Experimentally, ZnMoO4 (P-1) has a volume of 14.27 Å³/atom (diffraction). zinc molybdenum oxide (space group I41/a) was studied in r²SCAN, where its volume equals 11.2 Å³ per atom.

Within rev-vdW-DF2, Bi2S2Se (space group R-3m) is found to have a formation energy of -0.42 eV per atom.

Within N12-SX, Y4H11F (space group Cm) is found to have a calculated band gap of 0.93 eV.

RuCo2IrRh2Al6 (space group Pmm2) (ordered Pmm2 structure with 50% unlike-atom pairs) was studied in r²SCAN, where its lattice constant a equals 2.948 Å, its lattice constant b equals 5.862 Å, its lattice constant c equals 8.779 Å, its density equals 8.524 g/cm³ and its mean distance to the nearest neighbour equals 2.511 Å.

Within rev-vdW-DF2, elemental selenium (space group C2221) (-0.5% axial strain in the [100] direction) is found to have a longest distance from Se to its first shell of neighbours of 2.516 Å and a mean transverse strain of -0.022 %.

Cu2NiO2 (space group C2/c) (spins parallel) was studied in r2SCANh, where its largest spin moment on one atom equals 1.615 μB.

Within r2SCAN+D3(BJ), SrBi2S4 (space group R-3m) is found to have a volume of 26.5 Å³ per atom.

C6Cl4S6Ru2 (space group C2/m) (at 2 GPa) was studied in r2SCAN+rVV10+SOC, where its calculated band gap equals 1.96 eV.

C12H4I4O2S4 (space group P-1) (at 3 GPa) was studied in optB88-vdW, where its calculated band gap equals 0.00 eV.

Within r²SCAN, NbMo2Pt2Al6 (space group Cm) is found to have a density of states within about 0.4 eV of the Fermi level of 0.607 states/eV per atom.

Within HSE, Nb2VSiGe5 (space group C2) is found to have a calculated band gap of 0.00 eV.

Ti3Ru (space group Pm-3n) was studied in GGA-PBEsol, where its lowest optical phonon at the zone centre (negative if imaginary) equals 72.56 cm⁻¹, its reflectance at 589 nm equals 68.86 %, its refractive index at 589 nm equals 3.104, its extinction coefficient at 589 nm equals 4.799, its refractive index at 193 nm equals 0.885 and its extinction coefficient at 193 nm equals 2.635.